[HSE06] BaSiN2 (Cmce): calculated band gap = 4.12 eV; vs measured: optical gap 4.1 eV (roughly, at an unstated temperature)
[PBE] Y3InN (Pm-3m): calculated band gap = 0.00 eV
[r2SCAN] YPtAs (P6_3/mmc), no spin: calculated band gap = 0.00 eV
[HSE06] CsInTe2 (I4/mcm): calculated band gap = 2.06 eV; vs measured: band gap 2.16 eV
[HSE06] rubidium orthovanadate (P2_1): calculated band gap = 5.62 eV
[DD-r2SCANH with spin-orbit coupling] YPaO4 (I4_1/amd): calculated band gap = 5.05 eV
[r2SCAN+rVV10] LaGd(NH2)6 (R-3): calculated band gap = 3.52 eV
[HSE06] LuCu2ScS4 (Pmc2_1): calculated band gap = 1.98 eV
[PBE] Cs2Li2ZrTe4 (P4_2/mcm): calculated band gap = 1.76 eV
[r2SCAN+rVV10] Ge2SeI2 (R-3m): calculated band gap = 1.16 eV
[HSE06] MoSI (F-43m): calculated band gap = 1.77 eV
[HSE06] LiMgP (P4/nmm): calculated band gap = 2.25 eV; vs measured: LiMgP (F-43m): optical gap 2.43 eV (taken as a direct gap, at an unstated temperature)
[r2SCAN0] NaLi(BF4)2 (Ima2): calculated band gap = 12.01 eV
[r2SCAN] LuAuIn (P-62m): calculated band gap = 0.00 eV
[r2SCAN] PbFCl-type calcium hydride chloride (P4/nmm): calculated band gap = 4.25 eV
[r2SCAN] Sr2Au2ZnAs (Pmma): calculated band gap = 0.00 eV
[HSE06] Rb2CuAuF8 (Fmmm): calculated band gap = 3.43 eV
[HSE06] Cs2PdP2 (Cmcm): calculated band gap = 1.50 eV
[HSE06] Li7Lu8AgO16 (Cm): calculated band gap = 4.51 eV
[DD-r2SCANH with spin-orbit coupling] Cs2KScBr6 (Fm-3m): calculated band gap = 6.35 eV
[HSE06] Na3InP2 (I-42d): calculated band gap = 1.51 eV; vs measured: Na3InP2 (P21/c): band gap 1.37 eV (powder, UV-Vis reflectance)
[DD-r2SCANH with spin-orbit coupling] calcite-type zinc carbonate: calculated band gap = 7.68 eV
[HSE06] calcium indium sulfide (Imma): calculated band gap = 1.43 eV; vs measured: CaIn2S4 (Fd-3m): optical gap 2.03 eV (powder, direct, hydrothermal microspheres, UV-Vis DRS Tauc plot)
[r2SCAN+rVV10] Cs4CrAgAs3 (Pm): calculated band gap = 1.02 eV
[HSE06] NaLiZr2S5 (C2/m): calculated band gap = 2.03 eV
[r2SCAN] NaSbN2 (I-42d): calculated band gap = 1.80 eV
[r2SCAN] GdIr (Fm-3m): calculated band gap = 0.00 eV
[HSE06] TlPaOBr4 (C2/m): calculated band gap = 3.31 eV
[HSE06] PbMg2F6 (P4/mmm): calculated band gap = 6.74 eV
[r2SCAN] Na2Ni3In7 (P-3m1): calculated band gap = 0.00 eV
[r2SCAN] Al2SiCN2 (R3m): calculated band gap = 2.56 eV
[an optimally tuned hybrid with spin-orbit coupling] cubic BaZrO3 (Pm-3m): calculated band gap = 5.26 eV; vs measured: band gap 5.3 eV (cubic perovskite)